[r2SCAN] (010) ZnSiPAs surface (space group Cc), 7.7 Å thin film: surface energy σ = 0.9 J m-2
[PET-MAD-S 1.6 (machine-learned potential)] Pb2TeSe (space group P4/mmm): mean atomic volume = 33 Å³/atom
[PBEsol] (001) YNbO4 surface (space group P21), 5.3 Å thin film: theoretical smallest direct gap = 2.623 eV [observed: bulk YNbO4 (monoclinic fergusonite, C2/c): band gap 4.56 eV (powder, 300 K, diffuse reflectance)]
[RPBE] Ni2GaBi (space group Pmc21) (remark: doubtful: it includes the strain energy of another functional's geometry): enthalpy of formation = 0.1 eV per atom
[PBEsol] PbAl2HfO6 (space group P-3m1): theoretical smallest direct gap = 1.657 eV
[PBEsol+U] Ge2ZrTiO8 (space group C222): mean atomic volume = 12 Å³/atom
[PW91] MgZnO2 (space group R-3m), V_Zn^× defect, 28-atom supercell, referenced to the pure elements: E_form = 5.5 eV
[MACE-MPA-0 (machine-learned potential)] (100) HfTiN surface (space group Cmmm), 10.4 Å thin film: surface energy σ = 1.9 J m-2
[PBEsol] SnSi7C6Ge2 (space group Pm), Fe_Si defect (site 6 of 7), doped with 14.3% iron: electronic density of states near the Fermi level (within about 0.4 eV) = 0.213 states/eV per atom, electron spin polarization in an energy window around E_F = -28.97 %
[HSE06] InAlPAs (space group Pm), V_P^× defect (site 1 of 3), 24 atoms per supercell (remark: doubtful): cell spin magnetic moment = 0.250 Bohr magnetons, highest spin moment of any atom = 0.020 Bohr magnetons
[LAK] WAu (space group Pm-3m): electronic density of states near the Fermi level (within about 0.4 eV) = 1.065 states/eV per atom
[PBE] Ba2Ca2Li3MgZn4 (space group Pm): mean atomic volume = 26 Å³/atom
[HSE06] Sn2SbBr (space group P-6m2): theoretical band gap = 0.0 eV
[PBEsol] Hf4N3 (space group R3m): cell length a = 3.165 Å, c = 31.42 Å
[PBEsol] (110) ZrTiSi4 surface (space group F222), 8.5 Å thin film: electronic density of states near the Fermi level (within about 0.2 eV) = 0.610 states/eV per atom
[rigid-ion Morse (force field)] SnSi2GeO8 (space group P1): Voigt–Reuss–Hill shear modulus = 18.64 GPa, polycrystalline Young's modulus (Hill) = 16.38 GPa, highest phonon frequency at q = 0 for the cell used in the calculation = 1062 1/cm, Poisson's ratio (Voigt–Reuss–Hill average) = -0.561, polycrystalline longitudinal elastic wave velocity v_l = 2.965 km/s, shear sound speed (polycrystalline) = 2.445 km/s